First-principles data

1. Ca2SnTe3 (Immm, no. 71): DFT (r2SCAN) (remark: without LO-TO splitting) highest Γ-point phonon frequency 177 cm-1
2. Ca2MgTe3 (P-3m1, no. 164): DFT-PBEsol (remark: without LO-TO splitting) highest Γ-point phonon frequency 244 cm-1
3. TaRuRh2 (P4/mmm, no. 123): DFT (r2SCAN) (remark: without LO-TO splitting) highest Γ-point phonon frequency 220 cm-1
4. FeAsSe (P2_1/c, no. 14): PET-MAD-S 1.6 (machine-learned potential) (remark: without LO-TO splitting) highest Γ-point phonon frequency 327 cm-1
5. Y2ScAg (P4mm): PET-OMat-S (machine-learned potential) (remark: without LO-TO splitting) highest Γ-point phonon frequency 157 cm-1
6. NaScAg2Cl6 (R3, no. 146), +1.5% biaxial strain in (0001), no Poisson relaxation: DFT (r2SCAN) (remark: without LO-TO splitting) highest Γ-point phonon frequency 276 cm-1
7. NbMoPd (P4/nmm, no. 129), +2% (001) biaxial strain: DFT-PBEsol (remark: without LO-TO splitting) highest Γ-point phonon frequency 255 cm-1
8. BaPbNb2O6 (Fm-3m, no. 225), pressurized to 7.5 GPa: SOGGA (remark: without LO-TO splitting) highest Γ-point phonon frequency 784 cm-1
9. SnGe (P-3m1, no. 164): GFN1-xTB (tight binding) (remark: without LO-TO splitting) highest Γ-point phonon frequency 229 cm-1
10. Cu2ZnPbSe4 (I-4, no. 82), pressurized to 2 GPa: DFT (r2SCAN) (remark: without LO-TO splitting) highest Γ-point phonon frequency 214 cm-1
11. Mg2Cd2ZnS5 (I-4m2): DFT-PBEsol (remark: without LO-TO splitting) highest Γ-point phonon frequency 394 cm-1
12. FeNi2HgN (P4/mmm, no. 123): DFT-PBEsol (remark: without LO-TO splitting) highest Γ-point phonon frequency 568 cm-1
13. L12 TiPd3: optB86b-vdW (remark: without LO-TO splitting) highest Γ-point phonon frequency 216 cm-1
14. monoclinic NiWO4: DFT-PBEsol (remark: not the ground state; without LO-TO splitting) highest Γ-point phonon frequency 829 cm-1; vs experimental value: highest zone-centre phonon 891 cm⁻¹ (wolframite, monoclinic, powder, Raman)
15. tetragonal CHN, pressurized to 3 GPa: PET-OMAD-S+D3(BJ) (machine-learned potential) (remark: without LO-TO splitting) highest Γ-point phonon frequency 3017 cm-1
16. Ti5In (P-62m, no. 189): SevenNet-l3i5 (machine-learned potential) (remark: without LO-TO splitting) highest Γ-point phonon frequency 193 cm-1